Simulation summary

At the GGA-PBEsol level, PdAuAl2 intermetallic [Fm-3m] shows a DOS within ~0.4 eV of EF of 0.216 states/eV per atom and an energy relative to the P-3m1 phase of -109.7 meV per atom.

According to DFT-LDA, SnH3Cl [Cmc2_1] has an electron band mass of 0.48 m0.

At the HSE12s level, the strontium indium oxide Sr6In2O [Fm-3m] shows a calculated band gap of 0.00 eV.

According to HSE06 hybrid DFT, ordered AgSnSi0.5Ge0.5Se4 [C2] has a DOS within ~0.4 eV of EF of 0.351 states/eV per atom.

At the HSE06 hybrid DFT level, CsLiIn4Bi2 [P3m1] shows a calculated band gap of 0.00 eV.

According to GGA-PBEsol, Na3Cu3Sb2Se2S6 [P1] has an electron band mass of 0.16 m0.

According to PET-OMat-S (machine-learned potential), MnFe5 intermetallic [Amm2] has an E_f of 0.04 eV/atom.

According to PET-OMat-S (machine-learned potential), orthorhombic CaTiO3 [Pnma] has a volume per atom of 11.4 Å3/atom. In the lab, it shows a volume of 11.18 Å³/atom (diffraction).

According to r²SCAN+D3(BJ), ordered GaTe0.5S0.5 [R3m] (uniaxial strain ∥ [1-100]: -1%) (remark: doubtful) has a hole conductivity effective mass (directional harmonic mean) of 0.350 m0.

According to optB88-vdW, TiVRh intermetallic [P2/c] has a DOS within ~0.4 eV of EF of 1.047 states/eV per atom.

According to GGA-PBEsol, the lanthanum palladium antimonide LaPdSb2 [P4/nmm] (in the UPdSb2 lattice) has a DOS within ~0.4 eV of EF of 0.604 states/eV per atom.

According to MS-B86bl, Ru4Cu [I4/m] (+5.4% shear strain between [100] and [001]) has a DOS within ~0.2 eV of EF of 1.157 states/eV per atom.

At the DFT-LDA level, SiS2 (silicon disulfide) [P6_3/mmc] shows an E_f of -0.36 eV/atom. Experiment gives SiS2 (Ibam) a formation enthalpy of -250.6 kJ/mol (298 K).

According to CHGNet 0.3.0 (machine-learned potential), Rh3NiAl6 [Amm2] (at 12 GPa) has a volume per atom of 12.8 Å3/atom.

According to r2SCAN meta-GGA, Pt5CoAl4 intermetallic [P4/mmm] has a magnetization M of 0.22 Bohr magnetons per atom.

At the GGA-PBEsol level, gamma-molybdenum monocarbide [P-6m2] (uniaxial strain ∥ [1-100]: +1%) shows a volume per atom of 10.2 Å3/atom.

At the GGA-PBEsol level, the potassium yttrium niobium oxide KYNb2O6 [I-42m] shows an E_f of -2.74 eV/atom.

At the PBEsol+DMFT level, Y2Fe2CGe2 [C2/m] shows a max. long-lived d moment (PM state) of 0.178 μB, a largest instantaneous d-shell moment m_inst of 1.743 μB and a quasi-particle mass in units of the bare band mass of 1.231.

According to r2SCAN meta-GGA, Ni3Ag intermetallic [I4/mmm] has a volume per atom of 12.1 Å3/atom.

According to PET-OMat-S (machine-learned potential), Y2Ge3Si2 [C2/m] (remark: without LO-TO splitting) has a highest phonon wavenumber at q = 0 (without LO–TO splitting) of 384 cm^-1.

According to GGA-PBEsol, TiTaMoCo intermetallic [F-43m] has a calculated band gap of 0.00 eV.

At the TPSS level, WPt3 intermetallic [P4/mmm] shows a DOS within ~0.2 eV of EF of 0.736 states/eV per atom and a ⟨vF⟩ of 5.437 10⁵ m/s.

At the WC level, CdGa2O4 (cadmium gallate) [P-42m] shows a volume per atom of 14.4 Å3/atom.

According to r2SCAN meta-GGA, ordered Ba2NBr0.5I0.5 [R-3m] (in the Sr4N2BrI lattice) has a ⟨dNN⟩ of 2.841 Å and a mean distance between the barium site and the 3 closest atoms of 2.685 Å.

According to GGA-PBEsol, Y4CoIrPd [P2/m] has an E_f of -0.53 eV/atom.

According to DFT-LDA, ordered Si0.5Sn0.5 [P3m1] ((0001)-plane biaxial strain: -1.5%) has a calculated minimum vertical band gap of 0.602 eV.

According to rVV10, C12H12N2Po2 [P-1] has an electron band mass of 0.43 m0.

At the HSE06+D3(BJ) level, the hafnium vanadium sulfide HfVS4 [C2/m] shows a magnetization M of 0.17 Bohr magnetons per atom.

According to DFT-LDA, the calcium copper phosphide Ca2Cu6P5 [I4/mmm] has a DOS within ~0.4 eV of EF of 0.210 states/eV per atom.

According to r²SCAN+D3(BJ), GeF4 (germanium tetrafluoride) [C2/c] ((010)-plane biaxial strain: +1%) has an electron band mass of 0.71 m0.

According to SevenNet-l3i5 (machine-learned potential), PbO2 (lead dioxide) [I4_1/amd] has a volume per atom of 16.8 Å3/atom. Experimentally, PbO2 (P42/mnm) has a volume of 13.88 Å³/atom (diffraction).

At the GGA-PBEsol level, Au6Ga [R-3] (at 5 GPa) shows a volume per atom of 16.7 Å3/atom.